Calculated properties

crystal	space group	system	measured	method	remark	result
Ca4CdSn2	R-3m	under 2 GPa	-	PBEsol	-	density of states within about 0.2 eV of the Fermi energy 0.244 states/eV per atom
GaAl5P5As	P3m1	-	-	MS1	-	E_f -0.7 eV per atom
Ru2CuAl	P4/mmm	-	-	r2SCAN	-	length of lattice vector a 4.162 angstrom; length of lattice vector c 2.980 angstrom; ρ_calc 9.416 g/cm³; mean NN distance 2.559 angstrom
Y2CoMnO6	R-3	-	Y2CoMnO6 (P21/c): highest zone-centre phonon 634 cm⁻¹ (polycrystal, 10 K, Raman)	PBEsol	without LO-TO splitting	highest phonon wavenumber at q = 0 (without LO–TO splitting) 615 cm^-1
ZrSeS4	P2/m	-	-	r2SCAN+D3(BJ)	-	CBM effective mass 0.23 m₀
V2MnIr9	P4/mmm	-	-	r2SCAN	not the ground state	ρ_calc 18.80 g/cm³; mean NN distance 2.658 angstrom; length of lattice vector a 3.816 angstrom; length of lattice vector c 11.45 angstrom; mean Mn-site bond distance (CN = 12) 2.723 angstrom
CaBi2O4	Fd-3m	-	-	MACE-MPA-0+D3(BJ) (machine-learned potential)	-	polycrystalline shear modulus in the Voigt-Reuss-Hill approximation 28.75 GPa; Young's modulus (Voigt–Reuss–Hill average) 79.09 GPa; stiffness matrix element C11 135.1 GPa; stiffness matrix element C12 91.34 GPa; stiffness matrix element C44 34.52 GPa; Voigt-Reuss-Hill Poisson ratio ν_VRH 0.376
EuHCl	P4/nmm	-1% [110] uniaxial strain	-	HSE06	-	net spin moment 2.3 μB per atom
Nb2C3	Cmcm	-	-	PBEsol	-	E_f 0.3 eV per atom
CaSnTeO6	P312	+2% [1-100] uniaxial strain	-	SG4	-	volume 14 Å3/atom
SnTiF6	Fm-3m	-	-	LDA	-	lowest q = 0 optical phonon frequency ν_opt (minus sign if imaginary) -46.11 cm^-1
Hf2Pt2Co2ZnGa	P-4m2	under 1.5 GPa	-	PBEsol	-	net spin moment 0.3 μB per atom
NaLu2NbO6	R3	R3 atomic arrangement with 100% mixed pairs	-	HSE06	-	computed band-gap energy 5.5 eV
In5As3S3	Pmm2	+2.4% biaxial strain in the (010) plane	-	HSE06	-	computed band-gap energy 1.0 eV
paraelectric BaAl2O4	-	-	volume 14.88 Å³/atom (diffraction)	PBEsol	-	volume 15 Å3/atom
Rb2CsNbO4	I-42m	strained +1.5% in shear between [001] and [100]	-	GW (G₀W₀@HSE06)	-	computed lowest direct band-gap energy E_dir 5.650 eV
Kr	R-3m	-	Kr (solid, Fm-3m): band gap 11.62 eV (4.2 K, exciton absorption series limit)	DD-RSH-CAM	-	computed band-gap energy 12.6 eV
Hf3Zr2CrN6	P2/m	+2% strain along [100], no Poisson relaxation	-	PET-OMat-S (machine-learned potential)	-	E_strained − E_unstrained 5.370 meV per atom; uniaxial stress (+ tensile, − compressive) 7.433 GPa
HgF	I4/mmm	under 1.5 GPa	-	G0W0+BSE	-	n_BSE(589 nm) 2.240
KTlI2	R-3m	at 6 GPa	-	N12	-	volume 34 Å3/atom
CaGaGe	P6_3/mmc	-	volume 22.31 Å³/atom (diffraction)	r2SCAN	-	volume 22 Å3/atom
Li2PbCrO4	I-42m	-	-	PBEsol	doubtful: the cell is unstable against strain in DFT	stiffness matrix element C44 16.01 GPa; Voigt-Reuss-Hill Poisson ratio ν_VRH 0.378; longitudinal acoustic velocity (polycrystalline average) 4.507 km s⁻¹; transverse acoustic velocity v_T in polycrystalline form 1.998 km s⁻¹; Debye temperature derived from elastic moduli 293.8 K
C3BrN	P2_1/m	-	-	SCAN+rVV10	-	directionally averaged hole effective mass (harmonic mean) 1.669 m₀
YbHg2P2	P-3m1	-	-	MACE-MPA-0 (machine-learned potential)	-	incompressibility 65 GPa